Simulation summary

MnPdNi10 [C2/m] / r2SCAN / volume 11.2 Å³ per atom
Ca4Cu [Pm-3m] / HSE06 / lowest optical phonon at the zone centre (negative if imaginary) 58.79 cm⁻¹
Y2FeZnC [P4/mmm], +3.6% uniaxial deformation along [110] / HSE06 (remark: without LO-TO splitting) / highest zone-center phonon frequency 690 cm⁻¹
In3Al3AsN4Sb [Cm] / r2SCAN / formation energy -0.39 eV per atom
SrNiZnGa [R3m] / HSE06 / computed band gap 0.00 eV
ZnMn3Te4 [R3m] / SevenNet-0 (machine-learned potential) (remark: not the ground state) / elastic constant C44 5.99 GPa / Poisson's ratio (Hill average) 0.396 / longitudinal speed of sound in a polycrystal 3.245 km/s / transverse speed of sound in a polycrystal 1.345 km/s / elastic Debye temperature 143.3 K
Zr4PdPtSi4 [C2/m] / PET-OMat-S (machine-learned potential) / bulk modulus 145 GPa
Co5Al [Amm2] / r2SCAN / density of states within about 0.4 eV of the Fermi level 0.800 states/eV per atom / spin polarisation near the Fermi level -63.81 % / largest spin moment on one atom 1.827 μB
SnGeSi6 [Pm], +2.25% shear, axes [100] and [001] / vdW-DF2 (remark: without LO-TO splitting) / highest zone-center phonon frequency 456 cm⁻¹
wurtzite-derived Mg2PN3 / BLYP / volume 11.2 Å³ per atom [experiment: volume = 10.87 Å³/atom (diffraction)]
YSc3O8 [Cm], (010) biaxial strain, ε = +1.6% / r2SCAN / longest distance from Sc to its first shell of neighbours 2.319 Å / strain normal to the (010) plane -1.629 %
ZrTa3Ge2 [Fmm2] / HISS / volume 17.2 Å³ per atom
KCaYF6 [P-6] / WC / mean electron effective mass 0.69 electron masses
LiZrAsO5 [C2/c] / r2SCAN0+SOC / volume 13.2 Å³ per atom
AgTaO3 [R-3c] / HSE06 / computed band gap 3.39 eV
BaScAu2 [P4/mmm] / PET-OMat-S (machine-learned potential) / bulk modulus 58 GPa
NSe2O [P-1], at 0.5 GPa / r2SCAN+D3(BJ) / lattice constant a 4.100 Å / lattice constant b 7.825 Å / lattice constant c 10.29 Å / density 4.147 g/cm³ / mean distance to the nearest neighbour 1.712 Å / shortest distance from N to its first shell of neighbours 1.713 Å
BaAu2HfSe3S [P1], fixed BaAg2HfSe3S cell / AM05 / computed smallest direct gap 1.003 eV
Cs3Ag2Cl2Br3 [I4/mmm] / PBEsol / computed smallest direct gap 2.424 eV
Li6PO5I [F-43m] / HSE06 / computed smallest direct gap 6.950 eV
RbNaIn2Br4 [P2/m] / HSE06 / mean electron effective mass 0.42 electron masses
In4GaP3Sb2 [R3m], (11-20) biaxial strain, ε = +0.8% / SOGGA / computed band gap 0.00 eV
Ba2VO4 [I4/mmm], ε_biax = +3% in the (100) plane, all other strains zero / vdW-DF2 / computed band gap 0.00 eV
C2HgN2 [I-42d], at 0.5 GPa / rVV10 / lowest optical phonon at the zone centre (negative if imaginary) 41.17 cm⁻¹
LaNiGe3 [I4mm] / HSE06 / computed band gap 0.00 eV
Ta2Co3Cu [R-3m], +4.5% shear, axes [0001] and [1-100] / EAM (force field) / energy relative to the unstrained cell 5.334 meV/atom / shear stress 2.911 GPa
Hg8S3Se5 [R3m] / Stillinger-Weber (force field) / bulk modulus 57 GPa
La4Ni3PtBi4 [P-43m] / revTPSS (remark: doubtful: it includes the strain energy of another functional's geometry) / energy of mixing from LaNiBi and LaPtBi in the F-43m structure 8.913 meV/atom
NbSn2PtSe8 [P2/m] / HSE06+D3(BJ) / computed band gap 0.00 eV
Nb5Mo3 [P4/mmm], +2% biaxial strain in the (100) plane, other dimensions held / r2SCAN+D3(BJ)-ATM / density of states within about 0.2 eV of the Fermi level 0.832 states/eV per atom / energy relative to the unstrained cell 20.68 meV/atom / mean in-plane stress, positive in tension 9.150 GPa
Li2InCl3 [Immm] / r2SCAN / lattice constant a 4.097 Å / lattice constant b 5.196 Å / lattice constant c 12.60 Å / density 2.911 g/cm³ / mean distance to the nearest neighbour 2.561 Å / mean distance from Li to its 5 nearest neighbours 2.492 Å
MgSn2S2Se [I4/mmm] / PBE0 / computed band gap 1.56 eV